DFT results

| crystal | symmetry | system | theory | remark | result | expt. |
|---|---|---|---|---|---|---|
| Rh | - | thin film exposing the (111) face, around 11 angstroms thick, outermost rhodium swapped out for copper | RPBE | - | average DOS within approximately ±0.2 eV of the Fermi level 1.206 states/eV per atom | - |
| Ti2InC MAX phase | - | - | GGA-PBE | - | average DOS within approximately ±0.4 eV of the Fermi level 0.382 states/eV per atom | - |
| CrB-type ZrNi | - | - | GGA-PBE | - | unit cell dimension a 3.310 angstrom; lattice constant b 9.988 angstrom; unit-cell parameter c 4.066 angstrom; crystallographic density Dx 7.409 g cm⁻³; avg. NN distance rNN 2.652 angstrom; minimum interatomic distance 2.625 angstrom | a = 3.268, c = 4.101 Å (on the paper's own axes) |
| alpha-SnSe | Pnma | sheet, 3 layers | rVV10 | - | ionisation energy 4.6 eV | SnSe (orthorhombic (GeS-type, Pnma)): ionisation energy 4.92 eV ((100) face, XPS secondary cut-off) |
| Mn2SiGe(100) surface | P2_1 | thickness t = 4.6 Å | GGA-PBE | - | total magnetic moment per atom 1.2 Bohr magnetons per atom | - |
| NbWSi4(100) surface | Cmmm | thickness t = 9.1 Å | GGA-PBE | doubtful: it includes the strain energy of another functional's geometry | E_surf 2.1 J m⁻² | - |
| Ga4AlAs4Sb(010) surface | Cm | thickness t = 6.1 Å | GGA-PBEsol | doubtful: the gap is so narrow that the bands may be crossed or inverted | computed band gap Eg 0.1 eV | - |
| 2H-TaS2 | P63/mmc | sheet, 5 layers | PBE+D3(BJ) | - | avg. NN distance rNN 2.468 angstrom; geometric thickness (center to center of the outermost atoms) 27.18 angstrom; average layer spacing d_avg 6.011 angstrom | - |
| ZnO | I4/mmm | Fe substituting for Zn, under -0.8% of biaxial strain in the (001) plane, 12.5% Fe | GGA-PBEsol | doubtful: the moment doesn't fit the electron count, so bands are partly filled on this k-mesh | total spin magnetic moment of the cell 4.139 Bohr magnetons; maximum site-projected spin moment 3.595 Bohr magnetons | - |
| BiSbSeTe2 | R3m | nanosheet, 2-layer slab | r2SCAN+D3(BJ) | doubtful | CBM depth below vacuum 4.5 eV | - |
| WMo3Se8 | P-6m2 | neutral vacancy on the Mo sublattice (site 1 of 2), supercell of 36 atoms | LDA | doubtful: the moment doesn't fit the electron count, so bands are partly filled on this k-mesh | total spin magnetic moment of the cell 0.675 Bohr magnetons; maximum site-projected spin moment 0.135 Bohr magnetons | - |
| TaW2Mo2 | I4/mmm | - | GGA-PBE | without LO-TO splitting | highest-frequency Γ mode without LO–TO splitting 248 cm-1 | - |
| Mg2GeSiO6 | R3 | neutral vacancy on the Mg sublattice (site 1 of 2), supercell of 40 atoms | GGA-PBEsol | - | mean outward NN displacement Δr around the defect 0.077 angstrom; max. displacement of host atoms 0.131 angstrom | - |
| ZrTiO4 | P2/c | (001) surface, 7.6 Å film | GGA-PBE | - | CBM depth below vacuum 3.5 eV | - |
| GaAlNAs | P3m1 | (11-20) surface, 7.2 Å film | GGA-PBE | - | computed band gap Eg 0.5 eV | - |
| HfNbS4 | - | neutral antisite Nb on the Hf sublattice in a sheet, +1% in-plane biaxial strain, 36-atom supercell | GGA-PBEsol | - | WF 5.5 eV | - |
| zinc-blende CdTe(110) surface | F-43m | thickness t = 7.0 Å | HSE | - | computed direct band gap 2.329 eV | bulk CdTe (F-43m): band gap 1.44 eV |
| LiMgN | - | (101) film, about 12 Å thick, with Cu for the outermost Li | rev-vdW-DF2 | - | ionisation energy 3.6 eV | - |
| GeSiN2O(010) surface | Cm | thickness t = 4.5 Å | HSE | - | CBM depth below vacuum 5.2 eV | - |
| L12 Ni3Fe(111) surface | Pm-3m | thickness t = 4.0 Å | LDA | doubtful: it includes the strain energy of another functional's geometry | E_surf 2.6 J m⁻² | - |
| NbMo2(100) surface | Fmmm | thickness t = 6.4 Å | GGA-PBE | - | avg. NN distance rNN 2.615 angstrom; slab thickness between the outermost nuclei 4.857 angstrom; minimum interatomic distance 2.573 angstrom | - |
| MgGeO3 | R32 | neutral vacancy on the Ge sublattice, relative to the pure elements, supercell of 40 atoms | SevenNet-0 (machine-learned potential) | - | defect formation enthalpy ΔHf 9.8 eV | - |
| hawleyite (CdS) | - | (110) facet, thickness t = 6.2 Å | SCAN | - | ionisation energy 6.1 eV | CdS (phase not stated): ionisation energy 6.7 eV (single crystal, (110) face, 1x1 surface) |
| hexagonal La2O2S(10-11) surface | P-3m1 | thickness t = 6.2 Å | PBEsol+D3(BJ) | - | computed direct band gap 3.121 eV | - |